## LiNbO3-type magnesium metastannate, -3% [0001] uniaxial strain
rigid-ion Morse (force field) results
cell volume per atom: 11.1 A^3/atom

## RuCo2NiSi8 [P4/mmm], under an applied pressure of 6 GPa
GFN1-xTB (tight binding) results
cell volume per atom: 14.1 A^3/atom

## Fe3CoB4 [Pm], -3% uniaxial strain along [010]
GGA-PBE results
cell volume per atom: 7.8 A^3/atom

## WMo3S6Se2 [Pmm2]
PET-MAD-S 1.6+D3(BJ) (machine-learned potential) results
cell volume per atom: 18.5 A^3/atom

## tantala (Ta2O5) [Cmmm], (100) in-plane biaxial strain of -2%
PET-OMAD-S (machine-learned potential) results
cell volume per atom: 13.4 A^3/atom
measured: unstrained Ta2O5 (Pmmm): volume = 12.73 Å³/atom (diffraction)

## Ga2AlP3 [P3m1]
MACE-MPA-0+D3(BJ) (machine-learned potential) results
cell volume per atom: 20.2 A^3/atom

## delta-titanium mononitride, (001) in-plane biaxial strain of +3%
PET-MAD-S 1.6 (machine-learned potential) results
cell volume per atom: 10.0 A^3/atom
measured: unstrained TiN (Fm-3m): volume = 9.49 Å³/atom (diffraction)

## 4H-silicon carbide, relaxed from P63mc polymorph 1
GGA-PBEsol results
cell volume per atom: 10.5 A^3/atom
measured: SiC (R3m): volume = 10.33 Å³/atom (diffraction)

## YAgSi [P-62m]
GGA-PBEsol results
cell volume per atom: 19.3 A^3/atom

## anatase hafnia
r2SCAN meta-GGA results
cell volume per atom: 14.0 A^3/atom
measured: HfO2 (P21/c): volume = 11.53 Å³/atom (diffraction)

## ordered Hf0.25Zr0.75Se2 [P-4m2]
GGA-PBEsol results
cell volume per atom: 23.2 A^3/atom

## Hf3Ni4Ge2Si2 [Immm]
GGA-PBE results
cell volume per atom: 14.5 A^3/atom

## rhombohedral perovskite rubidium germanium iodide
rSCAN results
cell volume per atom: 41.0 A^3/atom
measured: RbGeI3 (Pm-3m): volume = 43.07 Å³/atom (diffraction)

## lithium hafnate (Li2HfO3) [C2/m], (001) in-plane biaxial strain of +1%
GGA-PBE results
cell volume per atom: 11.1 A^3/atom

## TaVO5 [P2/m]
GGA-PBE results
remark: doubtful: it relaxed to a cell whose proportions differ from the given one's by over 8%
cell volume per atom: 16.0 A^3/atom
measured: TaVO5 (Pnma): volume = 16.19 Å³/atom (diffraction)

## ordered W0.5Mo0.5N [P-3m1], (10-10) in-plane biaxial strain of +0.8%
GGA-PBE results
cell volume per atom: 10.3 A^3/atom